DFT results

BaSrPb₄As₄ [P2/m] by r²SCAN+rVV10 -> formation energy -0.70 eV atom⁻¹
Mo₂CrMn₃ [R-3m] by r2SCAN meta-GGA (remark: doubtful: the reference from which the result counts may be unsound) -> formation energy 0.26 eV atom⁻¹
CdHg₃Se₂STe [Cm] by HSE12+SOC -> calculated energy band gap 0.38 eV
InAl₄NAs₄ [Imm2] by PBE0+SOC -> calculated minimum vertical band gap 1.904 eV
Ag₂Pt₅Cu [I4/mmm] by EAM (force field) (remark: without LO-TO splitting) -> maximum zone-center phonon frequency (no LO-TO splitting) 211 cm⁻¹
FrYTe2 [P63/mmc] by r²SCAN+SOC -> electron effective mass 0.49 m0
AlAsO4 [P21] by r2SCAN meta-GGA (remark: without LO-TO splitting) -> maximum zone-center phonon frequency (no LO-TO splitting) 1107 cm⁻¹
CaCdMgSi₂ [I-4m2] by r2SCAN meta-GGA -> average volume per atom 21.2 Å3/atom
Pt₂SnSiS₂ [P2₁] by LAK (remark: doubtful: it includes the strain energy of another functional's geometry) -> formation energy -0.66 eV atom⁻¹
AgTeF6 [Fm-3m], +1.6% biaxial strain in the (111) plane by HISS -> calculated energy band gap 0.00 eV
Cs₂TeF₄Cl₂ [I4/mmm] by DFT (PBEsol) -> wavenumber of the lowest-lying optical phonon at the Brillouin zone centre (negative if imaginary) 17.11 cm⁻¹, relative permittivity εr (electronic contribution, averaged over directions) 2.407, n∞ (orientational average) 1.552, linear birefringence (e-ray index minus o-ray index) 0.151
In₂Ge₂ScGaSe₆ [C2] by PET-MAD-S 1.6 (machine-learned potential) -> wavenumber of the lowest-lying optical phonon at the Brillouin zone centre (negative if imaginary) -86.99 cm⁻¹
TiMoCN [P31m] by PET-OMAD-S (machine-learned potential) -> G_VRH 128.2 GPa, Hill-averaged Young's modulus 330.9 GPa, elastic modulus C11 403.4 GPa, elastic modulus C12 221.1 GPa, elastic modulus C13 137.9 GPa, elastic modulus C33 572.8 GPa
CsGeTeS₂ [P1] by HSE06 hybrid DFT -> calculated energy band gap 2.00 eV
NaNbS₃ [R-3] by DFT (PBEsol) -> calculated energy band gap 1.25 eV
Fe₃InAl₂ [P4/mmm] by DFT (PBEsol) -> B0 120 GPa
CsRb₃K₂As₂ [P3m1] by HSE06 hybrid DFT -> calculated minimum vertical band gap 0.663 eV
Mg₄Zn₄S₅Se₃ [P3m1] by r2SCAN meta-GGA -> average volume per atom 22.3 Å3/atom
ordered GaP₀.₂As₀.₈ [I-4m2] by GW (G0W0@HSE06) -> calculated energy band gap 1.80 eV; vs experiment: GaP0.2As0.8 (alloy, F-43m): band gap 1.62 eV (300 K)
Cs₂Ba₂AsSb [P4mm] by DFT (PBEsol) (remark: without LO-TO splitting) -> maximum zone-center phonon frequency (no LO-TO splitting) 117 cm⁻¹
TiZrPtS₆ [P3m1] by rVV10 -> calculated density 4.686 g/cm3, mean NN distance 2.491 Å, cell length a 3.592 Å, cell parameter along the c axis 16.70 Å, ⟨d⟩ from the Ti site to its 6 NNs 2.481 Å
Al₅InAs₆ [P-31m], uniaxial [1-100] strain of -3%, laterally clamped by DFT-LDA -> electronic DOS in a window of about ±0.4 eV centered on the Fermi energy 0.291 states/eV per atom, strain-induced change in total energy 6.754 meV/atom, applied uniaxial stress (σ > 0 for tension) -3.932 GPa
Ba4SeTe3 [Pmmm], -2.4% biaxial strain in the (001) plane, other dimensions held by DFT-LDA -> strain-induced change in total energy 14.00 meV/atom, average of the two in-plane principal stresses (tension taken as positive) -2.354 GPa
Ba₃Hf₂O₇ [I4/mmm], +1.5% isotropic strain within the (100) plane by B3PW91 -> calculated minimum vertical band gap 5.558 eV